First-principles data

| formula | space group | case | method | remark | result | experimental value |
|---|---|---|---|---|---|---|
| CoNi3Al2 | P2/m | - | optB88-vdW | - | near-Fermi-level density of states (DOS, window half-width ≈ 0.2 eV) 0.815 states/eV per atom; spin polarization near the Fermi level -32.88 %; maximum site-projected spin moment 1.229 Bohr magnetons | - |
| Sr3CaPt6Zn2 | R3m | - | PET-MAD-S 1.6 (machine-learned potential) | - | B_0 107 GPa | - |
| CdRhF6 | R-3 | - | mBEEF | - | maximum site-projected spin moment 0.747 Bohr magnetons | - |
| AuAs | P-3m1 | - | PET-OMat-S (machine-learned potential) | - | V/N 22.2 Å3/atom | - |
| PtAl5 | I4/mcm | - | PET-MAD-S 1.6 (machine-learned potential) | - | elastic stiffness coefficient c44 51.55 GPa; Poisson's ratio ν_H in the Hill approximation 0.277; polycrystalline P-wave velocity 5.988 km s⁻¹; shear sound speed (polycrystalline) 3.328 km s⁻¹; Debye characteristic temperature from elastic data 433.2 K | - |
| CaCdAsH | P6_3mc | - | LDA | doubtful | average high-frequency dielectric constant 9.834; orientationally averaged refractive index in the long-wavelength limit 3.136 | - |
| sodium fluorotitanate | P-31m | - | PBEsol | - | V/N 13.0 Å3/atom | Na2TiF6 (P-3m1): volume 13.93 Å³/atom (diffraction) |
| NbCoMo4 | Cmm2 | +1.6% biaxial strain in the (001) plane | PBEsol | - | V/N 15.0 Å3/atom | - |
| CaAgSeCl | R-3m | - | rVV10 | - | B_0 36 GPa | - |
| Ga3B4P7 | I-4m2 | - | r²SCAN+rVV10 | - | enthalpy of formation -0.28 eV/atom | - |
| Ag2HSeI | P2_1/m | - | PBEsol | - | theoretical bandgap energy 0.36 eV | - |
| CsNaTeBr4Cl2 | C2 | - | HSE06 | - | lowest Γ-point phonon frequency excluding acoustic modes (imaginary reported as negative) 17.33 cm⁻¹ | - |
| Hf3WN4 | Cmmm | - | r2SCAN | - | enthalpy of formation -1.40 eV/atom | - |
| HfZr2N4 | Cm | - | PBEsol | - | polycrystalline shear modulus in the Voigt-Reuss-Hill approximation 119.2 GPa; E_Hill 298.3 GPa; maximum phonon frequency at Γ (simulation cell) 734.1 cm⁻¹; formation energy referenced to the C2/m phases of Hf3N4 and Zr3N4 2.030 meV atom⁻¹; Poisson's ratio ν_H in the Hill approximation 0.251; polycrystalline P-wave velocity 6.918 km s⁻¹ | - |
| LaScNi2Ga2 | C2/m | - | HSE06 | - | V/N 18.4 Å3/atom | - |
| CdHgSTe | Cm | - | r²SCAN-L | doubtful: the gap is so narrow that the bands may be crossed or inverted | theoretical bandgap energy 0.12 eV | - |